[PBEsol] Mo₂GaB in No. 194: density = 8.49 g/cm³, energy above competing phases = 108 meV/atom, states at Fermi level = 0.56 per eV per atom
[HSE06, on the structure from r²SCAN+rVV10, of the electrons alone, at long wavelengths] lead selenite in No. 160: birefringence in HSE06 = 0.158, refractive index in HSE06 = 2.045 [measured: PbSeO3 (P21/m): refractive index = 2.14 (mineral optics)]
[r2SCAN] NaSnN in No. 186: electronic permittivity by r2SCAN = 7.44
[PBEsol, with HSE06's band energies] ZnBe₃Se₄ in No. 215, carriers: holes: hole mobility from full matrix elements, along the best axis = 130 cm²/(V s), weighted hole mobility, the mobility times the density-of-states mass to the power 3/2 = 140 cm²/(V s), momentum relaxation time of holes = 48 fs, size of the Seebeck coefficient with 10¹⁸ holes per cm³, by that model = 450 μV/K, acoustic phonons' share of the holes' resistance, to the nearest 5% = 15 %, holes' density-of-states mass on HSE06's bands = 1.03 mₑ